Computed values

HSE gives Li1 Pt1 Sn1 (F-43m, No. 216) a volume per atom of 19 Å3/atom.
GGA-PBEsol predicts that CsCdCoH6 (P312) (at 3 GPa) has a volume per atom of 12 Å3/atom.
r²SCAN+D3(BJ) predicts that C14H18Au2Cl4N2 (C2/m, No. 12) has a volume per atom of 11 Å3/atom. When it is measured, the volume is 11.88 Å³/atom (298 K, diffraction).
PET-MAD-S 1.6+D3(BJ) (machine-learned potential) gives C6H6O7 (P2_12_12_1, No. 19) a volume per atom of 9 Å3/atom. As measured, C6H6O7 (P212121) has a volume of 9.64 Å³/atom (292 K, diffraction).
HSE predicts that Ba2PbBr3I3 (P3) has a volume per atom of 36 Å3/atom.
r²SCAN predicts that TiNi5 (Cmmm) (-1.5% biaxial strain in the (001) plane) has a volume per atom of 11 Å3/atom.
vdW-DF2 predicts that ZrSnS4 (P-4m2) (-2% uniaxial strain along [001]) has a volume per atom of 26 Å3/atom.
GGA-PBEsol gives ordered Ga0.625Al0.375As (Cm, No. 8) a volume per atom of 23 Å3/atom.
GGA-PBEsol gives Ag1 Sc1 Zn6 (Cmmm, No. 65) (Cmmm ordered phase) a volume per atom of 15 Å3/atom.
r²SCAN+D3(BJ) predicts that Pt1 S4 V1 (Cm, No. 8) (spin-parallel state) has a volume per atom of 19 Å3/atom.
HSE predicts that MnCoPd2Ni2 (P2/m) (-1.5% uniaxial strain along [010]) (remark: doubtful: the cell isn't fully relaxed) has a volume per atom of 14 Å3/atom.
GGA-PBEsol gives LaMn2Sn2 (I4/mmm) (remark: not the ground state) a volume per atom of 22 Å3/atom.
r²SCAN+D4 predicts that C24H12B2N4S4 (P-1, No. 2) (at 2 GPa) has a volume per atom of 11 Å3/atom. As measured, C24H12B2N4S4 (P-1) at ambient pressure has a volume of 12.53 Å³/atom (173 K, diffraction).
PET-OMat-S (machine-learned potential) predicts that Ge1 Re1 (P2_13, No. 198) has a volume per atom of 15 Å3/atom.
AM05 gives LiAg2TaSe4 (P-42m) a volume per atom of 30 Å3/atom.
r²SCAN gives Pb1 Pt8 (I4/mmm, No. 139) a volume per atom of 16 Å3/atom.
GGA-PBEsol gives Co1 Nb3 Ni2 Si3 (P3m1, No. 156) a volume per atom of 15 Å3/atom.
r²SCAN gives Al6 Ru1 W5 (Immm, No. 71) a volume per atom of 15 Å3/atom.
PET-MAD-S 1.6 (machine-learned potential) predicts that AgIn3As2Te2 (P-4m2) has a volume per atom of 31 Å3/atom.
HSE06+D3 predicts that Hf1 S1 Se7 Sn3 (P3m1, No. 156) has a volume per atom of 26 Å3/atom.
GGA-PBEsol predicts that P1 Sc1 (P-6m2, No. 187) ([11-20] axis strained uniaxially by -1.5%) has a volume per atom of 19 Å3/atom. Measurements on unstrained P1 Sc1 (Fm-3m) find a volume of 18.74 Å³/atom (diffraction).
PET-MAD-S 1.6 (machine-learned potential) predicts that Ag1 F1 Pb1 Se1 (P4/nmm, No. 129) has a volume per atom of 20 Å3/atom.
r²SCAN+rVV10 predicts that Ta5WNb6 (Immm) has a volume per atom of 18 Å3/atom.
r²SCAN gives L12 Ag3In ([111] axis strained uniaxially by +3.6%) a volume per atom of 19 Å3/atom. Experimentally, unstrained Ag3In (Pm-3m) has a volume of 17.79 Å³/atom (diffraction).